First-principles data

[PBE] hexagonal Hg3Li in P6_3/mmc: lattice constant a = 6.589 Å, lattice constant c = 4.794 Å [experimental value: a = 6.253, c = 4.804 Å (Ni3Sn type, hexagonal)]
[PBE] TiAl in P-3m1, Nb substituting for Ti, 1 in 18: lattice constant a = 2.957 Å, lattice constant c = 8.947 Å, mean distance from the doped site to its 12 nearest neighbours = 2.902 Å, change in volume per atom = 0.208 %
[PBE] Li4PCl in R-3m, (11-20) surface, 10.5 Å film: ionization potential = 4.04 eV
[HSE06@PBE] monoclinic LiSr2Ca2GaAs4 in Cm: calculated band gap = 0.56 eV
[SevenNet-0 (machine-learned potential)] Al2SiO5 in Pnnm, neutral O vacancy (site 2 of 4), 32-atom cell, from the pure elements: defect formation energy = 6.37 eV
[PET-OMat-S+D3(BJ) (machine-learned potential)] CdI2-type MgBr2 in P-3m1: volume = 26.3 Å³ per atom
[PBE] cubic perovskite SrNbO3: volume = 13.4 Å³ per atom [experimental value: SrNbO3 (Pnma): volume 13.07 Å³/atom (diffraction)]
[WC] trigonal SnGe2SeTe2 in P3m1, neutral interstitial tellurium, pure-element reservoirs, 24-atom supercell (remark: doubtful: it includes the strain energy of another functional's geometry): defect formation energy = 3.19 eV
[PBE+D3(BJ)] W2S3Se in P-6m2, Ta substituting for W (site 3 of 3), 25% Ta: lattice constant a = 3.221 Å, lattice constant c = 24.38 Å, mean distance from the doped site to its 6 nearest neighbours = 2.451 Å, change in volume per atom = 1.605 %
[PBE] CdSnSeTe in R3m, neutral Se interstitial, 28-atom cell, from the pure elements: defect formation energy = 0.99 eV
[HSE06@PBE] 4H-SiC in P63mc, (10-10) surface, 8.0 Å film, hydrogen-capped: calculated smallest direct gap = 3.785 eV [experimental value: bulk SiC (cubic, F-43m): smallest direct gap 6.0 eV (300 K)]
[MACE-MPA-0 (machine-learned potential)] Y3Lu2AlO9 in P31m (remark: doubtful: the cell and its end members may not have kept one structure): energy of mixing from YLuO3 and YAlO3 in the P3m1 structure = -57.01 meV/atom
[LDA] NbWTe4 in P-6m2, I substituting for Te (next to 3 W), 6.25% I: density of states within about 0.4 eV of the Fermi level = 0.496 states/eV per atom
[PBEsol] rh-indium sesquioxide: lattice constant a = 5.518 Å, lattice constant c = 14.55 Å, density = 7.210 g/cm³, mean distance to the nearest neighbour = 2.133 Å, shortest distance between two atoms = 2.133 Å [experimental value: a = 5.478, c = 14.51 Å (rhombohedral), density 7.311 g/cm³ (hexagonal)]
[SevenNet-l3i5 (machine-learned potential)] monoclinic Cd2Hg3ZnSe3Te3 in Cm: shear modulus (Hill average) = 11.87 GPa, Young's modulus (Hill average) = 32.21 GPa, highest zone-centre vibration of the computed cell = 177.3 cm⁻¹, energy of mixing from Cd5ZnSe3Te3 and Hg5ZnSe3Te3 in the Cm structure = -0.471 meV/atom, Poisson's ratio (Hill average) = 0.357, longitudinal speed of sound in a polycrystal = 2.874 km/s
[LDA] orthorhombic SnPbSi2Ge4 in Fmm2 (remark: doubtful: it includes the strain energy of another functional's geometry): energy of mixing from SnSiGe2 and PbSiGe2 in the Pmm2 structure = 1.092 meV/atom
[PBE] YScAlN3 in P3m1: volume = 11.6 Å³ per atom
[PBEsol+D3(BJ)] AuBe in P213, (001) surface, 9.3 Å film: work function = 4.33 eV
[PBEsol] monoclinic La2Ti2SiO9 in C2/m, neutral interstitial silicon, calculated in a cell of 28 atoms: largest shift of a host atom = 0.843 Å
[PW91] trigonal ScInAlAs3 in P3m1, neutral interstitial arsenic, calculated in a cell of 24 atoms: density of states within about 0.4 eV of the Fermi level = 0.228 states/eV per atom
[r²SCAN] monoclinic ordered Sc0.8In0.2N in C2/m, (100) facet, 9.2 Å thin film: surface energy = 3.44 J/m²
[PBEsol] BiSb3Te6, phosphorus-on-tellurium substitution (site 1 of 6) in a sheet, 1 out of 12 (remark: doubtful): net spin moment of the cell = 0.332 μB, largest spin moment on one atom = 0.021 μB
[PBE] tetragonal NiCuAl2 in P4/mmm, (110) facet, 8.3 Å thin film: work function = 4.70 eV
[r²SCAN] Na4SiGeS4O2 in Cm: hole mass (harmonic mean over directions) = 1.829 m_e
[HSE06] TaVO5 in P21/m: calculated band gap = 3.00 eV
[PBE] CoPtNiAl3 in C2/m, Pd substituting for Pt, 1 in 4: substitution energy = 0.26 eV
[PBE] monoclinic GeSi2 in Cm, boron-on-silicon substitution (site 8 of 8), 1 out of 16: calculated widest gap near the Fermi level = 0.376 eV, calculated gap between filled and empty levels = 0.000 eV
[r2SCAN+rVV10] rhombohedral GeBi2S2Te2 in R3m, freestanding sheet, 1 ML (remark: doubtful): electron affinity = 5.19 eV
[r²SCAN] skippenite (Bi2Se2Te): calculated smallest direct gap = 0.806 eV [experimental value: Bi2Se2Te (alloy, R-3m): band gap 0.25 eV (ARPES at 10-80 K)]
[SevenNet-l3i5 (machine-learned potential)] β-SbO2 in C2/c, (001) surface, 3.9 Å film: surface energy = 0.67 J/m²
[PBEsol] monoclinic CoSb2 in P21/c, (001) surface, 8.6 Å film: mean distance to the nearest neighbour = 2.449 Å, distance between the film's outermost nuclei = 6.694 Å, shortest distance between two atoms = 2.416 Å
[PBEsol] ferroelectric lithium metatantalate, (11-20) facet, 7.7 Å thin film: electron affinity = 3.97 eV